formula & symmetry & theory & spin polarisation near the Fermi level [%] & largest spin moment on one atom [μB] & experiment \\
\hline
cubic MnFeCoSi & F$\bar{4}$3m & DFT (LDA) & 19.03 & 2.338 & ordered moment = 2.22 μB (polycrystal, for Mn, 295 K, XMCD sum rules) \\